Simulation summary

MACE-MPA-0 (machine-learned potential) run on SnPbLa2O6 (I4/m, #87) (remark: without LO-TO splitting) finished: highest zone-center phonon = 670 cm-1
DFT (PBE) run on PbTe (P6_3/mmc, #194), -4.5% (0001) biaxial strain, out-of-plane dimension fixed (remark: without LO-TO splitting) finished: highest zone-center phonon = 117 cm-1 [measured: unstrained PbTe (rocksalt, Fm-3m): highest zone-centre phonon = 31.46 cm⁻¹ (296 K, inelastic neutron scattering)]
PET-OMAD-S+D3(BJ) (machine-learned potential) run on ZnCd2Te3 (I-4m2, #119), -2% uniaxial deformation along [001] (remark: without LO-TO splitting) finished: highest zone-center phonon = 186 cm-1
PET-OMat-S (machine-learned potential) run on IrRuGeSi (P2_1, #4) (remark: without LO-TO splitting) finished: highest zone-center phonon = 419 cm-1
DFT (PBE) run on ZrGeO4 (P2/c, #13) (remark: without LO-TO splitting) finished: highest zone-center phonon = 805 cm-1 [measured: ZrGeO4 (I41/a): highest zone-centre phonon = 802 cm⁻¹ (powder, Raman spectroscopy)]
DFT (PBE) run on TaNbC2 (R-3m), at 6 GPa (remark: without LO-TO splitting) finished: highest zone-center phonon = 677 cm-1
GFN1-xTB (tight binding) run on ordered Si0.5Ge0.5 (P6_3/mmc, #194) (remark: without LO-TO splitting) finished: highest zone-center phonon = 208 cm-1 [measured: Si0.5Ge0.5 (diamond-type random alloy, Fd-3m): highest zone-centre phonon = 490 cm⁻¹ (film, 300 K, Raman scattering)]
MACE-MPA-0 (machine-learned potential) run on Y2SeTe2 (P-6m2, #187) (remark: without LO-TO splitting) finished: highest zone-center phonon = 236 cm-1
PET-OMat-S (machine-learned potential) run on MoSTe, sheet, biaxially strained in plane by +2% (remark: without LO-TO splitting) finished: highest zone-center phonon = 401 cm-1
SevenNet-l3i5 (machine-learned potential) run on LiNaTa2O6 (R3) (remark: without LO-TO splitting) finished: highest zone-center phonon = 904 cm-1
DFT (PBEsol) run on Cu2AsF (P-4m2, #115) (remark: without LO-TO splitting) finished: highest zone-center phonon = 292 cm-1
PET-OMat-S+D3(BJ) (machine-learned potential) run on Cd2AsBr (R3m, #160), in the Cd2AsI lattice (remark: without LO-TO splitting) finished: highest zone-center phonon = 203 cm-1
PET-OMat-S (machine-learned potential) run on ordered Hf0.5Zr0.5VSi2 (Pm, #6) (remark: without LO-TO splitting) finished: highest zone-center phonon = 430 cm-1
PBE+D3(BJ) run on ordered AlSe0.5S0.5 (P-6m2, #187), -0.75% (0001) biaxial strain (remark: without LO-TO splitting) finished: highest zone-center phonon = 488 cm-1
MACE-MPA-0 (machine-learned potential) run on InB5N6 (P3m1, #156) (remark: without LO-TO splitting) finished: highest zone-center phonon = 1175 cm-1
PET-OMAD-S (machine-learned potential) run on Si (remark: without LO-TO splitting) finished: highest zone-center phonon = 505 cm-1 [measured: highest zone-centre phonon = 520 cm⁻¹ (diamond cubic, single crystal, micro-Raman)]
DFT (PBE) run on Bi3Y4Sb (Pm-3m, #221) (remark: without LO-TO splitting) finished: highest zone-center phonon = 149 cm-1
AM05 run on B2 AgMg (Pm-3m, #221) (remark: without LO-TO splitting) finished: highest zone-center phonon = 227 cm-1
DFT (PBE) run on HfNbO4 (C2/m) (remark: without LO-TO splitting) finished: highest zone-center phonon = 809 cm-1
DFT-LDA run on ordered CdTe0.75Se0.25 (P-43m, #215), +3% (111) biaxial strain, out-of-plane dimension fixed (remark: without LO-TO splitting) finished: highest zone-center phonon = 157 cm-1
DFT (PBE) run on PtOTe (P3m1, #156) (remark: without LO-TO splitting) finished: highest zone-center phonon = 299 cm-1
EAM (force field) run on L12 PtFe3 (Pm-3m) (remark: without LO-TO splitting) finished: highest zone-center phonon = 262 cm-1
PET-MAD-S 1.6+D3(BJ) (machine-learned potential) run on Mg3PSb (P3m1, #156) (remark: without LO-TO splitting) finished: highest zone-center phonon = 312 cm-1
DFT (PBE) run on ZnS (P6_3/mmc, #194) (remark: without LO-TO splitting) finished: highest zone-center phonon = 280 cm-1 [measured: ZnS (F-43m): highest zone-centre phonon = 276.9 cm⁻¹ (inelastic neutron scattering at room temperature)]